r2SCAN+U gives O11Sr4V4 in Pm a maximum atomic magnetic moment μ_max of 1.34 μB, a saturation magnetisation μ_0M_s of 0.30 T and an energy change from FM to the most stable non-FM ordering of 1 meV per magnetic atom.

As measured, AuMn2 (I4/mmm) has an ordered moment of 4 μB (tetragonal I4/mmm, for Mn, neutron powder diffraction). r²SCAN predicts that AuMn2 in I4/mmm has a maximum atomic magnetic moment μ_max of 3.99 μB, a saturation magnetisation μ_0M_s of 0.00 T, a Fermi-level spin polarization magnitude of 0.00 % and an energy change from FM to the most stable non-FM ordering of -394 meV per magnetic atom.

r²SCAN gives RbIrTaO6 in P4122 a maximum atomic magnetic moment μ_max of 1.06 μB, a saturation magnetisation μ_0M_s of 0.00 T and an energy change from FM to the most stable non-FM ordering of -4 meV per magnetic atom.

r²SCAN gives Cu3InO7Pb2 in Pmmm a maximum atomic magnetic moment μ_max of 0.32 μB, a saturation magnetisation μ_0M_s of 0.00 T, a Fermi-level spin polarization magnitude of 0.00 % and an energy change from FM to the most stable non-FM ordering of -11 meV per magnetic atom.

r2SCAN+U predicts that Cs4KNiO4 in P21/c (remark: the magnetic order is undecided) has a maximum atomic magnetic moment μ_max of 1.84 μB, a saturation magnetisation μ_0M_s of 0.14 T and an energy change from FM to the most stable non-FM ordering of 0.0 meV per magnetic atom.

In the lab, V2O3 (C2/c) shows an ordered moment of 1.2 μB (monoclinic, for V, antiferromagnetic phase). r2SCAN+U predicts that monoclinic vanadium sesquioxide (remark: the magnetic order is undecided) has a maximum atomic magnetic moment μ_max of 1.46 μB and a saturation magnetisation μ_0M_s of 0.00 T.

r2SCAN+U gives ScCm7Mo6O30 in R-3 (remark: the magnetic order is undecided) a maximum atomic magnetic moment μ_max of 6.61 μB, a saturation magnetisation μ_0M_s of 0.15 T and an energy change from FM to the most stable non-FM ordering of -1 meV per magnetic atom.

r²SCAN predicts that Ge2N4Nb in P63/mmc (remark: the magnetic order is undecided) has a maximum atomic magnetic moment μ_max of 0.38 μB, a saturation magnetisation μ_0M_s of 0.13 T, a Fermi-level spin polarization magnitude of 68 % and an energy change from FM to the most stable non-FM ordering of 1 meV per magnetic atom.

r2SCAN+U predicts that iron(III) niobate in P21/c has a maximum atomic magnetic moment μ_max of 4.01 μB, a saturation magnetisation μ_0M_s of 0.00 T and an energy change from FM to the most stable non-FM ordering of -91 meV per magnetic atom.

r2SCAN+U predicts that HfVO3 in R-3 has a maximum atomic magnetic moment μ_max of 2.22 μB, a saturation magnetisation μ_0M_s of 0.00 T and an energy change from FM to the most stable non-FM ordering of -113 meV per magnetic atom.

r²SCAN predicts that manganese tetraboride in Immm has a maximum atomic magnetic moment μ_max of 0.75 μB, a saturation magnetisation μ_0M_s of 0.00 T, a Fermi-level spin polarization magnitude of 0.00 % and an energy change from FM to the most stable non-FM ordering of -19 meV per magnetic atom.

r²SCAN predicts that IrMg2O6Tc in P21/c has a maximum atomic magnetic moment μ_max of 1.39 μB, a saturation magnetisation μ_0M_s of 0.00 T, a Fermi-level spin polarization magnitude of 0.00 % and an energy change from FM to the most stable non-FM ordering of -7.8 meV per magnetic atom.

r2SCAN+rVV10 gives BaCu4Pr3 in R-3m (remark: 4f moments left out) a maximum atomic magnetic moment μ_max of 0.14 μB, a saturation magnetisation μ_0M_s of 0.00 T, a Fermi-level spin polarization magnitude of 0.00 % and an energy change from FM to the most stable non-FM ordering of -30 meV per magnetic atom.

r²SCAN gives Co3OV3 in Fd-3m a maximum atomic magnetic moment μ_max of 2.05 μB, a saturation magnetisation μ_0M_s of 1.20 T, a Fermi-level spin polarization magnitude of 64 % and an energy change from FM to the most stable non-FM ordering of 49 meV per magnetic atom.

Experiment gives ErCo2B2C (I4/mmm) a saturation moment per atom of 1.167 μB (polycrystal, in a saturating field, 1.4 K, high-field magnetization). r²SCAN predicts that ErCo2B2C in I4/mmm (remark: 4f moments left out) has a maximum atomic magnetic moment μ_max of 1.00 μB, a saturation magnetisation μ_0M_s of 0.00 T, a Fermi-level spin polarization magnitude of 0.00 % and an energy change from FM to the most stable non-FM ordering of -32 meV per magnetic atom.

Experimentally, MnTiO3 (R-3) has an ordered moment of 4.529 μB (for Mn, 5 K, neutron powder diffraction). r2SCAN+U predicts that manganese titanate-I has a maximum atomic magnetic moment μ_max of 4.16 μB, a saturation magnetisation μ_0M_s of 0.00 T and an energy change from FM to the most stable non-FM ordering of -29 meV per magnetic atom.

r²SCAN predicts that Ni9Pt in I4/mmm has a maximum atomic magnetic moment μ_max of 0.88 μB, a saturation magnetisation μ_0M_s of 0.73 T and a Fermi-level spin polarization magnitude of 78 %.

As measured, CuWO4 (P-1) has an ordered moment of 0.67 μB (triclinic cuproscheelite, for Cu). r2SCAN+U gives triclinic copper tungstate in P-1 a maximum atomic magnetic moment μ_max of 0.73 μB, a saturation magnetisation μ_0M_s of 0.00 T and an energy change from FM to the most stable non-FM ordering of -9 meV per magnetic atom.

r²SCAN gives O10Ru3Sr4 in Cmce (remark: the magnetic order is undecided) a maximum atomic magnetic moment μ_max of 1.19 μB, a saturation magnetisation μ_0M_s of 0.32 T, a Fermi-level spin polarization magnitude of 100 % and an energy change from FM to the most stable non-FM ordering of 1 meV per magnetic atom.

r²SCAN predicts that LiFePtO4 in Imma has a maximum atomic magnetic moment μ_max of 3.94 μB, a saturation magnetisation μ_0M_s of 0.00 T and an energy change from FM to the most stable non-FM ordering of -6 meV per magnetic atom.

r2SCAN+U predicts that C2MgMnO6 in R-3 has a maximum atomic magnetic moment μ_max of 4.32 μB, a saturation magnetisation μ_0M_s of 0.00 T and an energy change from FM to the most stable non-FM ordering of -1 meV per magnetic atom.

Experiment gives CuCrO2 (R-3m) an ordered moment of 2.8 μB (for Cr, give or take 0.2, the largest moment of an elliptical helix, at 5 K, by neutron diffraction, on a single crystal). r2SCAN+U gives 2H delafossite cuprous chromite a maximum atomic magnetic moment μ_max of 2.44 μB, a saturation magnetisation μ_0M_s of 0.00 T and an energy change from FM to the most stable non-FM ordering of -7 meV per magnetic atom.

As measured, FeF3 (Fd-3m) has an ordered moment of 3.32 μB (pyrochlore, for Fe, neutron diffraction). As measured, FeF3 (R-3c) has a saturation magnetisation of 0.004 T (300 K, weak ferromagnetic moment). r2SCAN+U predicts that pyr-iron(III) fluoride has a maximum atomic magnetic moment μ_max of 4.10 μB, a saturation magnetisation μ_0M_s of 0.00 T and an energy change from FM to the most stable non-FM ordering of -84 meV per magnetic atom.

r²SCAN gives BiLaTeTh in P4/nmm a maximum atomic magnetic moment μ_max of 0.36 μB, a saturation magnetisation μ_0M_s of 0.13 T, a Fermi-level spin polarization magnitude of 3 % and an energy change from FM to the most stable non-FM ordering of 10 meV per magnetic atom.

r²SCAN predicts that CaH6NaNi2 in Fm-3m has a maximum atomic magnetic moment μ_max of 0.44 μB, a saturation magnetisation μ_0M_s of 0.00 T, a Fermi-level spin polarization magnitude of 0.00 % and an energy change from FM to the most stable non-FM ordering of -11 meV per magnetic atom.

r²SCAN gives BaLaNbO6V in I-4 a maximum atomic magnetic moment μ_max of 1.89 μB, a saturation magnetisation μ_0M_s of 0.00 T and an energy change from FM to the most stable non-FM ordering of -70 meV per magnetic atom.

r2SCAN+U predicts that TiVO3 in R-3 has a maximum atomic magnetic moment μ_max of 2.06 μB, a saturation magnetisation μ_0M_s of 0.00 T and an energy change from FM to the most stable non-FM ordering of -211 meV per magnetic atom.

r2SCAN+rVV10 gives Mn2ZnAl6Sb6Te3 in R3 a maximum atomic magnetic moment μ_max of 4.32 μB, a saturation magnetisation μ_0M_s of 0.00 T and an energy change from FM to the most stable non-FM ordering of -48.4 meV per magnetic atom.

r2SCAN+U gives AgCrF3O3V in P212121 a maximum atomic magnetic moment μ_max of 2.36 μB, a saturation magnetisation μ_0M_s of 0.00 T and an energy change from FM to the most stable non-FM ordering of -3 meV per magnetic atom.

r2SCAN+U predicts that Al2GeMnO6 in R3 has a maximum atomic magnetic moment μ_max of 4.11 μB, a saturation magnetisation μ_0M_s of 0.00 T and an energy change from FM to the most stable non-FM ordering of -5 meV per magnetic atom.

r2SCAN+U gives AuFeO2 in R-3m a maximum atomic magnetic moment μ_max of 3.99 μB, a saturation magnetisation μ_0M_s of 0.00 T and an energy change from FM to the most stable non-FM ordering of -14 meV per magnetic atom.

r2SCAN+rVV10 gives Hg2AsF6 in I4/mmm a maximum atomic magnetic moment μ_max of 0.29 μB, a saturation magnetisation μ_0M_s of 0.00 T and a Fermi-level spin polarization magnitude of 0.00 %.